First-principles data

Calculations on hexagonal gallium nitride in P-6m2, No. 187 with PET-OMat-S (machine-learned potential) yield an energy relative to the wurtzite structure of 905.7 meV/atom.
Calculations on CsGeI2Br in C2 with DFT-LDA (remark: doubtful: it includes the strain energy of another functional's geometry) yield an energy of formation of -1.16 eV/atom.
With DFT (PBEsol), we obtain for orthorhombic vanadium monoxide in Cmcm, No. 63 a volume of 8.5 Å³/atom. Measurements on VO (Fm-3m) find a volume of 8.74 Å³/atom (diffraction).
With r2SCAN meta-GGA, we obtain for rhombohedral LuCsS<sub>2</sub> in R-3m, No. 166 a hole mass (harmonic mean over directions) of 0.557 m_e.
Calculations on monoclinic CdCaCl<sub>4</sub> in P2/m, No. 10 with PBE+D3(BJ) yield a static permittivity of 6.3.
Calculations on BaAl2HfO6 in P4/mmm with DFT (PBEsol) yield a mean electron mass of 0.53 m_e.
With r2SCAN meta-GGA, we obtain for cubic Pb<sub>2</sub>MgTeO<sub>6</sub> (+0.75% biaxial strain in the (001) plane) a lowest optical phonon at the zone centre (negative if imaginary) of -109.0 cm⁻¹.
With revPBE, we obtain for zincblende Si<sub>0.5</sub>Ge<sub>0.5</sub> in F-43m, No. 216 a calculated smallest direct gap of 1.211 eV.
With EAM (force field), we obtain for orthorhombic Au<sub>2</sub>Ag in Immm, No. 71 (remark: without LO-TO splitting) a top optical phonon of 146 cm-1.
With r2SCAN meta-GGA, we obtain for SnGeSi2O8 in Amm2 (remark: doubtful: it includes the strain energy of another functional's geometry) an energy of formation of -2.23 eV/atom.
Calculations on monoclinic Nb<sub>2</sub>SnNiO<sub>8</sub> in C2/m, No. 12 (+1% biaxial strain in the (001) plane) with PBE+U yield a mean electron mass of 1.70 m_e.
Calculations on orthorhombic Sn<sub>8</sub>AuNi in C222, No. 21 (+2% biaxial strain in the (001) plane, other dimensions held) with DFT-LDA (remark: doubtful) yield an energy relative to the unstrained cell of 9.258 meV/atom.